Fe3Ga3O6(BO3)2 [P2_1/m, monoclinic] / r2SCAN meta-GGA / D_calc 4.81 g/cm³ / energy relative to the most stable decomposition products 34 meV per atom / cohesive energy per atom 5.48 eV per atom
LiLuW2O8 [I-4, tetragonal] / HSE06 hybrid DFT / calculated smallest valence-to-conduction band separation at the same k-point 5.20 eV
Tl2CaTe2 [R-3m, rhombohedral] / r2SCAN+rVV10 / ΔEf -0.94 eV per atom
LuCoF6 [P-1, triclinic] / r2SCAN+U / ΔEf -3.22 eV per atom
NaLi6NbO6 [R-3m, rhombohedral] / r2SCAN meta-GGA / D_calc 3.09 g/cm³ / energy relative to the most stable decomposition products 26 meV per atom / cohesive energy per atom 4.72 eV per atom
BaCrMnAs2 [Cccm, orthorhombic] / r2SCAN meta-GGA / ΔEf -0.85 eV per atom
lead uranate [Pbcm, orthorhombic] / r2SCAN+rVV10 / D_calc 9.36 g/cm³ / energy relative to the most stable decomposition products -62 meV per atom / cohesive energy per atom 6.11 eV per atom
zinc-blende cobalt(II) oxide [F-43m, cubic] / HSE06 hybrid DFT / calculated bandgap energy 2.38 eV
Ba2ZrS4 [I4/mmm] / r2SCAN+rVV10 / net magnetization 0.00 μ_B/atom
Ag3Sb [I-43m, cubic] / r2SCAN meta-GGA / net magnetization 0.00 μ_B/atom
Ra2Bi4O7I2 [P1, triclinic] / r2SCAN+rVV10 / mean atomic volume 23.3 Å3/atom
Ti3C2 [C2/m] / r2SCAN meta-GGA / ΔEf -0.90 eV per atom
h-MgO [P63/mmc] / HSE06 hybrid DFT / calculated bandgap energy 5.08 eV [experiment: MgO (rock salt, Fm-3m): band gap 7.83 eV]
Mn5FeSi2 [P-4m2] / r2SCAN meta-GGA / D_calc 6.77 g/cm³ / cohesive energy per atom 4.02 eV per atom / DOS at EF 0.35 per eV per atom
HgHCl [P4/nmm, tetragonal] / rev-vdW-DF2 / calculated bandgap energy 3.83 eV
diaspore-type Fe(OH)F / r2SCAN meta-GGA / degree of spin polarisation of a current flowing in the best direction 0.0 % / maximal altermagnetic spin-splitting energy 0.00 eV / average altermagnetic (AM) splitting of opposite-spin bands 0.000 eV / stabilization energy of the best altermagnetic state over the best non-altermagnetic state -176.7 meV per magnetic atom